We ran PBE+D3(BJ) on TlGaSeTe in R3m and found that its density of states within about 0.4 eV of the Fermi level is 0.153 states/eV per atom.
When In2IBr in Amm2 (3 + 3 superlattice) is calculated with DFT (PBEsol), the formation energy is -0.66 eV/atom.
We ran DFT (PBEsol) on Pb4C2SiGe in Pm (superlattice, 1/1 stacking) and found that its mean distance from Ge to its 4 nearest neighbours is 2.664 Å and its mean distance from Si to its 4 nearest neighbours is 2.634 Å.
When Co3Ag in P6_3/mmc is calculated with DFT (PBE), the formation energy is 0.31 eV/atom.
We ran PBE+D3(BJ) on an ultrathin sheet of ordered AlSe0.5S0.5 and found that its lattice constant a is 3.638 Å, its mean distance to the nearest neighbour is 2.384 Å and its height between the outermost atoms is 4.820 Å.
When a sheet of Si3H (two layers, parallel, H over a hollow) is calculated with rev-vdW-DF2, the lattice constant a is 3.851 Å, the height between the outermost atoms is 21.36 Å and the spacing of the two layers' centres is 11.25 Å.
We ran DFT (PBE) on Nb4CN2 in I-4m2 (remark: doubtful: it includes the strain energy of another functional's geometry) and found that its formation energy is -0.88 eV/atom.
When double perovskite Ba2MnWO6 in Fm-3m is calculated with DFT (PBEsol), the volume is 13.7 Å³/atom.
When HfCl4 (P2/c) is measured, the volume is 27.35 Å³/atom (diffraction). When HfCl4 in P2/c is calculated with r²SCAN+D3(BJ), the volume is 26.8 Å³/atom.
We ran DFT (PBEsol) on LiScS2 in P-6m2 and found that its volume is 20.5 Å³/atom.
We ran DFT (PBEsol) on FeW in Pm-3m (superlattice, 1/1 stacking) and found that its net magnetic moment is 0.88 μB/atom.
We ran PBE+D3(BJ) on cubic AlP and found that its volume is 20.3 Å³/atom.
We ran SevenNet-0 (machine-learned potential) on ScInGaAlO6 in R3 (superlattice, 1/1 stacking) and found that its shear modulus (Hill average) is 71.50 GPa, its Young's modulus (Hill average) is 187.3 GPa, its elastic constant C11 is 307.3 GPa, its elastic constant C12 is 147.2 GPa, its elastic constant C13 is 93.67 GPa and its elastic constant C33 is 227.8 GPa.
Experiment gives Nb3Ge (Pm-3n) a band gap of 0 eV (a metal, no gap). When A15 Nb3Ge in Pm-3n is calculated with DFT (r2SCAN), the calculated band gap is 0.00 eV.
We ran MACE-MPA-0 (machine-learned potential) on LaPt2AlSi in P4/nmm and found that its elastic constant C44 is 42.59 GPa and its highest zone-centre vibration of the computed cell is 291.1 cm⁻¹.
When In2Al2SbAsP2 in Pmm2 (superlattice, 1/1 stacking) is calculated with DFT (PBEsol) (remark: doubtful), the hole mass (harmonic mean over directions) is 0.369 m_e.